* PtSn3S7Se (space group No. 160), +1% axial strain in the [0001] direction: DFT (PBEsol) (remark: without LO-TO splitting) highest-frequency Γ mode without LO–TO splitting 334 cm⁻¹
* MoZrTi2C4 (space group No. 12): MACE-MPA-0 (machine-learned potential) (remark: without LO-TO splitting) highest-frequency Γ mode without LO–TO splitting 682 cm⁻¹
* Fe2CdSr3O6 (space group No. 12): PET-OMat-S (machine-learned potential) (remark: without LO-TO splitting) highest-frequency Γ mode without LO–TO splitting 528 cm⁻¹
* Bi2Te2S (space group No. 166): PBE+D3(BJ) (remark: without LO-TO splitting) highest-frequency Γ mode without LO–TO splitting 192 cm⁻¹
* corundum-type In2O3: SevenNet-0 (machine-learned potential) (remark: without LO-TO splitting) highest-frequency Γ mode without LO–TO splitting 548 cm⁻¹; vs measured: highest zone-centre phonon 590.3 cm⁻¹ (powder, room-temperature Raman scattering)
* NbTi3Hf2N6 (space group No. 8): SevenNet-0 (machine-learned potential) (remark: without LO-TO splitting) highest-frequency Γ mode without LO–TO splitting 570 cm⁻¹
* wurtzite InSb (space group No. 186), +0.75% shear, axes [0001] and [11-20]: PET-OMat-S (machine-learned potential) (remark: without LO-TO splitting) highest-frequency Γ mode without LO–TO splitting 163 cm⁻¹; vs measured: unstrained InSb (zinc blende, F-43m): highest zone-centre phonon 180 cm⁻¹ (Raman spectroscopy)
* MoWSe4, 2D sheet: PET-OMat-S (machine-learned potential) (remark: without LO-TO splitting) highest-frequency Γ mode without LO–TO splitting 332 cm⁻¹